Simulation summary

rock-salt HfN [Fm-3m, No. 225]; PBEsol; density of states within about 0.2 eV of the Fermi energy: 0.298 states/eV per atom; avg. Fermi velocity vF: 11.06 10⁵ m/s; Hill shear modulus: 172.6 GPa; Young's modulus E in the Hill approximation: 433.0 GPa; elastic stiffness coefficient c11: 656.1 GPa; elastic stiffness coefficient c12: 112.3 GPa [measured: shear modulus 141 GPa (isotropic average), Young's modulus 464 GPa (NaCl type), C11 679 GPa (rock salt), C12 119 GPa (295 K, neutron scattering)]
MoTaSe4, free-standing 2D crystal, +2% uniaxial strain in its plane, at right angles to a shortest lattice vector, other dimensions held; LDA (VWN); density of states within about 0.2 eV of the Fermi energy: 0.567 states/eV per atom
hexagonal VSi2; PBE; density of states within about 0.2 eV of the Fermi energy: 0.578 states/eV per atom
SnSSe [P-3m1], on the lattice of WSSe; LDA; density of states within about 0.2 eV of the Fermi energy: 0.515 states/eV per atom
Ir3Co5 [Fmm2], -2.4% biaxial strain in the (100) plane; PBEsol; density of states within about 0.2 eV of the Fermi energy: 1.137 states/eV per atom; spin polarization around the Fermi energy: -4.09 %; largest local spin magnetic moment μ_spin: 1.477 Bohr magnetons; average in-plane normal stress (+ tensile, − compressive): -13.56 GPa
cubic TiN [Fm-3m, No. 225], on the lattice of HfN; r²SCAN; density of states within about 0.2 eV of the Fermi energy: 0.554 states/eV per atom; avg. Fermi velocity vF: 5.754 10⁵ m/s
tetragonal ordered Hf0.8Ti0.2N [I4/mmm, No. 139], +1% biaxial strain in the (001) plane, other dimensions held; LDA; density of states within about 0.2 eV of the Fermi energy: 0.358 states/eV per atom; strain energy: 5.455 meV per atom; average in-plane normal stress (+ tensile, − compressive): 7.498 GPa
orthorhombic Sn2PdAg5 [Pmm2, No. 25]; r²SCAN; density of states within about 0.2 eV of the Fermi energy: 0.276 states/eV per atom
fluorite-type Ga2Au; LDA; density of states within about 0.2 eV of the Fermi energy: 0.298 states/eV per atom; Hill shear modulus: 19.67 GPa; Young's modulus E in the Hill approximation: 55.25 GPa; elastic stiffness coefficient c11: 111.9 GPa; elastic stiffness coefficient c12: 88.76 GPa; elastic stiffness coefficient c44: 28.05 GPa
Cu2VN2Br [P-6m2]; LDA; density of states within about 0.2 eV of the Fermi energy: 0.863 states/eV per atom; spin polarization around the Fermi energy: -1.05 %; largest local spin magnetic moment μ_spin: 0.088 Bohr magnetons
MnFe4Co3 [Cmm2]; r²SCAN; density of states within about 0.2 eV of the Fermi energy: 0.508 states/eV per atom; spin polarization around the Fermi energy: -35.90 %; largest local spin magnetic moment μ_spin: 3.039 Bohr magnetons
orthorhombic TiSi [Cmmm, No. 65]; rSCAN; density of states within about 0.2 eV of the Fermi energy: 0.504 states/eV per atom
Ir2Cu [I4/mmm]; WC; density of states within about 0.2 eV of the Fermi energy: 1.005 states/eV per atom; avg. Fermi velocity vF: 3.596 10⁵ m/s
tetragonal BiAgK2Sb2 [P-4m2, No. 115]; RPBE (remark: doubtful); density of states within about 0.2 eV of the Fermi energy: 0.162 states/eV per atom
tetragonal CuInH2O2 [P-4m2, No. 115]; r2SCAN+rVV10 (remark: doubtful); density of states within about 0.2 eV of the Fermi energy: 0.083 states/eV per atom
cubic Rb [Im-3m, No. 229]; r²SCAN; density of states within about 0.2 eV of the Fermi energy: 0.827 states/eV per atom; avg. Fermi velocity vF: 8.174 10⁵ m/s
tetragonal Nb2CN [P4/mmm, No. 123]; PBE; density of states within about 0.2 eV of the Fermi energy: 0.433 states/eV per atom; avg. Fermi velocity vF: 7.913 10⁵ m/s
orthorhombic MoVTi2N2 [Imm2, No. 44], +2% uniaxial strain along [010]; r²SCAN; density of states within about 0.2 eV of the Fermi energy: 0.636 states/eV per atom; strain energy: 4.941 meV per atom; uniaxial normal stress (compression negative): 6.704 GPa
CuPt-ordered In0.5Ga0.5Sb, -1% biaxial strain in the (11-20) plane; PBEsol; density of states within about 0.2 eV of the Fermi energy: 0.027 states/eV per atom; strain energy: 1.842 meV per atom; average in-plane normal stress (+ tensile, − compressive): -0.937 GPa
Hf3WC4 [Pm-3m]; PBE; density of states within about 0.2 eV of the Fermi energy: 0.300 states/eV per atom
tetragonal ZnLaSbS [P4/nmm, No. 129], -3% biaxial strain in the (100) plane; r²SCAN (remark: doubtful); density of states within about 0.2 eV of the Fermi energy: 0.070 states/eV per atom
NbMoTi2Si4 [Pmm2]; PBEsol; density of states within about 0.2 eV of the Fermi energy: 0.500 states/eV per atom
trigonal Ta2Ti4CN [P-3m1, No. 164]; LDA; density of states within about 0.2 eV of the Fermi energy: 0.949 states/eV per atom
cubic AlCu [Pm-3m, No. 221]; r²SCAN; density of states within about 0.2 eV of the Fermi energy: 0.290 states/eV per atom; avg. Fermi velocity vF: 9.106 10⁵ m/s
YLi2B2C [I4/mmm]; PBE; density of states within about 0.2 eV of the Fermi energy: 0.325 states/eV per atom
A15 V3Pb [Pm-3n]; rVV10; density of states within about 0.2 eV of the Fermi energy: 1.549 states/eV per atom
tetragonal Al2Ru4NbTi [P4/mmm, No. 123], +1% biaxial strain in the (001) plane; LAK; density of states within about 0.2 eV of the Fermi energy: 0.610 states/eV per atom
rhombohedral ordered Cd0.5Zn0.5Te [R-3m, No. 166]; r²SCAN; density of states within about 0.2 eV of the Fermi energy: 0.390 states/eV per atom; avg. Fermi velocity vF: 5.157 10⁵ m/s
rhombohedral OsVLi2O6 [R3, No. 146]; PBEsol; density of states within about 0.2 eV of the Fermi energy: 0.551 states/eV per atom
monoclinic NiCo2Fe [C2/m, No. 12], +3% uniaxial strain along [010], other dimensions held; PBE; density of states within about 0.2 eV of the Fermi energy: 1.086 states/eV per atom; avg. Fermi velocity vF: 2.630 10⁵ m/s; spin polarization around the Fermi energy: -70.62 %; largest local spin magnetic moment μ_spin: 2.672 Bohr magnetons; strain energy: 8.511 meV per atom; uniaxial normal stress (compression negative): 8.329 GPa
monoclinic PtWTa2Si4 [Pm, No. 6], +0.75% uniaxial strain along [010]; PBEsol; density of states within about 0.2 eV of the Fermi energy: 0.589 states/eV per atom
orthorhombic ordered Sn0.5Si1.5GeC [Cmm2, No. 35], at 7.5 GPa; r²SCAN; density of states within about 0.2 eV of the Fermi energy: 0.187 states/eV per atom